Simulation summary

With r2SCAN+rVV10, we obtain for GdTe2 in P4/nmm a net moment of 0.0 μB/atom.
Calculations on gillespite-type CaCrO10Si4 with r2SCAN+U yield a net moment of 0.0 μB/atom.
With r2SCAN+rVV10, we obtain for monoclinic Br4KPu in C2/m a net moment of 0.8 μB/atom.
Calculations on monoclinic ordered MnTe0.5Se1.5 in Pm with r2SCAN+rVV10 yield a net moment of 1.0 μB/atom.
Experiment gives CoY (amorphous) a saturation moment per atom of 0.3 μB (film, 4.2 K). With r2SCAN+rVV10, we obtain for rhombohedral CoY in R-3m a net moment of 0.0 μB/atom.
With r2SCAN+rVV10, we obtain for monoclinic CrPt2Se6 in C2/m a net moment of 0.3 μB/atom.
Calculations on monoclinic Ag2Br8InPb in P2/m with r2SCAN+rVV10 yield a net moment of 0.1 μB/atom.
Calculations on orthorhombic FeSiZr in Pnma with r²SCAN yield a net moment of 0.7 μB/atom.
Calculations on cubic Ba2NbO6Ti in Fm-3m with r2SCAN+U yield a net moment of 0.1 μB/atom.
With r2SCAN+rVV10, we obtain for monoclinic BrGdI2 in C2/m a net moment of 0.0 μB/atom.
Calculations on tetragonal copper manganite (CuMn2O4) in I4_1/amd with r2SCAN+U yield a net moment of 1.0 μB/atom.
With r2SCAN+rVV10, we obtain for Ni2MnSe3 in P21/m a net moment of 0.0 μB/atom.
With r2SCAN+U, we obtain for quadruple perovskite Cu3Fe4O12Sr in Im-3 a net moment of 0.0 μB/atom.
Calculations on triclinic O18SrV13 in P1 with r2SCAN+U yield a net moment of 0.0 μB/atom.
Calculations on orthorhombic Ca3MnN3 in Cmcm with r²SCAN yield a net moment of 0.0 μB/atom.
With r2SCAN+U, we obtain for 4H-strontium manganese trioxide a net moment of 0.0 μB/atom.
With r2SCAN+U, we obtain for monoclinic B2CoO6Sr2 in C2/m a net moment of 0.0 μB/atom.
With r2SCAN+U+rVV10, we obtain for trigonal Br7STi3 in P3m1 a net moment of 0.3 μB/atom.
Calculations on rhombohedral Br2OPa in R3m with r2SCAN+rVV10 yield a net moment of 0.2 μB/atom.
Calculations on rhombohedral Ba2IrRh in R3m with r2SCAN+rVV10 yield a net moment of 0.4 μB/atom.
With r²SCAN, we obtain for orthorhombic O11Sr4Ti4 in Amm2 a net moment of 0.1 μB/atom.
Calculations on double perovskite Ba2CaO6Os with r²SCAN yield a net moment of 0.2 μB/atom.
With r2SCAN+rVV10, we obtain for triclinic NbP2S6 in P1 a net moment of 0.1 μB/atom.
As measured, GaSe8V4 (rhombohedral lacunar spinel, R3m) has a saturation moment per atom of 0.06462 μB (single crystal, in a saturating field, SQUID magnetometry). Calculations on lacunar spinel GaSe8V4 in F-43m with r²SCAN yield a net moment of 0.4 μB/atom.